Calculated properties

At the RPBE level, linnaeite (tricobalt tetrasulfide) shows an E_f of -0.33 eV atom⁻¹. In experiments on Co3S4 (Fd-3m), the formation enthalpy is -347.5 kJ/mol (linnaeite, 298 K).

According to optB88-vdW, beta-potassium hexafluoroaluminate has an E_f of -3.41 eV atom⁻¹. In experiments on K3AlF6 (I41/a), the formation enthalpy is -3358.1 kJ/mol.

At the r2SCAN level, inverse spinel NFO (Imma) shows an E_f of -1.58 eV atom⁻¹. In the lab, NiFe2O4 (alloy, Fd-3m) shows a formation enthalpy of -1071 kJ/mol (298.15 K, assessed experimental thermochemistry).

At the PBE+D3 level, BaGa2Ge2O8 (P21/c) shows an E_f of -2.05 eV atom⁻¹.

At the optB86b-vdW level, KV₄O₁₀ (Cmcm) shows an E_f of -2.50 eV atom⁻¹.

According to SCAN, manganese aluminum oxide spinel has an E_f of -2.96 eV atom⁻¹. When MnAl2O4 (Fd-3m) is measured, the formation enthalpy is -2100 kJ/mol (298 K).

At the revTPSS level, orthorhombic lanthanum scandate (Pnma) shows an E_f of -3.59 eV atom⁻¹.

According to RPA, aluminum trichloride (AlCl₃) (C2/m) (geometry: r2SCAN-rVV10) has an E_f of -1.83 eV atom⁻¹. As measured, it has a formation enthalpy of -704.2 kJ/mol (298.15 K).